Calculated properties

## C9H15NO7S [P1]
r2SCAN+rVV10 results
volume: 8.4 Å³/atom
experiment: volume = 8.82 Å³/atom (150 K, diffraction)

## C15H19AuClN3O [P-1]
r2SCAN+rVV10 results
volume: 9.2 Å³/atom

## SrAg$_{2}$Zn$_{9}$ [R-3m, No. 166]
DFT (r2SCAN) results
shear modulus: 37.2 GPa
Young's modulus: 96.6 GPa
Poisson ratio: 0.30
density: 7.54 g/cm³
hydrostatic bulk modulus: 79.8 GPa
universal anisotropy index: 0.28

## SrCoRuP2 [I-4m2]
DFT (r2SCAN) results
nearest neighbours (Co–P): 2.26 Å
nearest neighbours (Ru–P): 2.26 Å
nearest neighbours (Sr–P): 3.24 Å